Calculated properties

r²SCAN+D4 predicts that ZnAlBSe4 [No. 82] (in the ZnAlBS4 lattice) has a calculated E_g^dir of 2.992 eV. SevenNet-0 (machine-learned potential) gives ScSnO2 [No. 166] a G_VRH of 33.41 GPa, a polycrystalline Young's modulus (Hill) of 87.78 GPa, a second-order elastic constant C11 of 150.3 GPa, a second-order elastic constant C12 of 48.98 GPa, a second-order elastic constant C13 of 29.11 GPa and a second-order elastic constant C33 of 193.2 GPa. SCAN gives InTe [Fm-3m] an average volume per atom of 29.9 Å³/atom. Experiment gives it a volume of 29.22 Å³/atom (diffraction). optB88-vdW gives Si5C [I-4m2] (on the lattice of Ge5C) (remark: doubtful: the gap is so narrow that the bands may be crossed or inverted) a calculated E_g^dir of 0.105 eV. r²SCAN gives AgCu5 [No. 189] an average volume per atom of 12.5 Å³/atom. GGA-PBEsol gives WRuNi2 [No. 123] a second-order elastic constant C13 of 209.0 GPa, a second-order elastic constant C33 of 414.6 GPa, a second-order elastic constant C44 of 177.8 GPa, a directionally averaged bare plasma frequency of 4.240 eV, a basal-plane Drude plasma energy ħω_p of 4.192 eV and a c-axis unscreened plasma energy of 4.335 eV. HSE gives Lu2N [R-3m] (on the lattice of Sc2N) a density of states within about 0.2 eV of the Fermi energy of 0.440 states/eV per atom and a ⟨v_F⟩ of 4.931 10⁵ m/s. PET-OMAD-S+D3(BJ) (machine-learned potential) gives silver tetrachloroaurate (AgAuCl4) [No. 15] (+2% (001) biaxial strain) (remark: without LO-TO splitting) a top zone-centre optical mode of 349 cm^-1. GGA-PBEsol predicts that NiPdIn4 [No. 123] has an average volume per atom of 20.3 Å³/atom. PET-OMAD-S (machine-learned potential) gives Sr2ZnPbS4 [P2/m] a compression modulus of 46 GPa. r²SCAN gives La2LuAlS6 [R3] a density of 4.816 g/cm³, an average nearest-neighbour interatomic distance of 2.527 Å, a lattice constant a of 6.910 Å, a length of lattice vector c of 16.81 Å and a mean bond length between the La site and its 6 nearest neighbours of 2.953 Å. PET-MAD-S 1.6 (machine-learned potential) gives La4Ru4Si3Ge [No. 107] a minimum optical phonon frequency ω_min at the Γ point (imaginary modes negative) of 74.49 cm^-1. LAK predicts that Nb6RuAlC4 [No. 187] has a density of states within about 0.4 eV of the Fermi energy of 0.432 states/eV per atom. GGA-PBEsol predicts that Ag3SnF7 [No. 8] has a longest center-to-vertex distance in the Ag coordination polyhedron of 2.542 Å. AM05 gives ZnHfN2 [I-42d] an average volume per atom of 13.3 Å³/atom. PET-OMat-S (machine-learned potential) gives Ti3Ru3IrRh2Al3 [No. 44] a G_VRH of 112.6 GPa, a polycrystalline Young's modulus (Hill) of 285.6 GPa, a maximum zone-centre vibrational frequency of the computational cell of 347.2 cm^-1, an alloy formation enthalpy from the F-43m parent compounds TiRuRhAl and TiRuIrAl of 0.283 meV per atom, a ν_H of 0.269 and a longitudinal acoustic velocity (polycrystalline average) of 6.264 km/s. r²SCAN predicts that Ga3PSb2 [No. 119] (remark: without LO-TO splitting) has a top zone-centre optical mode of 323 cm^-1. EAM (force field) predicts that W2Al [No. 164] has an average volume per atom of 17.1 Å³/atom. MACE-MPA-0+D3(BJ) (machine-learned potential) gives HfSeH2 [No. 166] (-3% (0001) biaxial strain) a minimum optical phonon frequency ω_min at the Γ point (imaginary modes negative) of 49.36 cm^-1. B3LYP gives Ba2OsBiO6 [No. 148] (+1.5% strain along [1-100], no Poisson relaxation) (remark: not the ground state) a net magnetization of 0.30 μB/atom. r²SCAN predicts that Na4Be4AsP3 [No. 44] has a calculated energy band gap of 1.58 eV. GGA-PBEsol predicts that TiZrTa2Si2 [No. 107] has an average volume per atom of 17.0 Å³/atom. r²SCAN predicts that TlRbBi2S4 [No. 5] has an electron effective mass m* of 0.41 m_0. r²SCAN+D3(BJ)-ATM gives Ca2CdO3 [No. 71] an electron effective mass m* of 0.42 m_0. r²SCAN predicts that HfZrZnN [No. 12] has a mean Hf–neighbor distance (3 nearest neighbors) of 2.202 Å and a mean Zr–neighbor distance (3 nearest neighbors) of 2.326 Å. MACE-MPA-0 (machine-learned potential) predicts that MnNi5 [Cmmm] (+2.25% shear strain between [100] and [010]) has a minimum optical phonon frequency ω_min at the Γ point (imaginary modes negative) of 159.1 cm^-1. HSE06+D3(BJ) predicts that AlPSeS2 [No. 12] has a calculated energy band gap of 1.39 eV. GGA-PBEsol gives Mg2Cd3S5 [No. 166] (-1% (10-10) biaxial strain) an average volume per atom of 18.6 Å³/atom. HSE gives Tl2MnSnS4 [No. 121] a calculated energy band gap of 1.48 eV. PET-OMat-S (machine-learned potential) predicts that Ga3Al2BN6 [No. 156] has a compression modulus of 190 GPa. r²SCAN predicts that InB4PSb4 [I-4] has a lattice constant a of 8.440 Å, a length of lattice vector c of 5.363 Å, a density of 5.877 g/cm³, an average nearest-neighbour interatomic distance of 2.202 Å and a mean Sb–neighbor distance (3 nearest neighbors) of 2.330 Å. MACE-MPA-0 (machine-learned potential) predicts that LaYMn2Os2P4 [No. 21] (remark: without LO-TO splitting) has a top zone-centre optical mode of 344 cm^-1.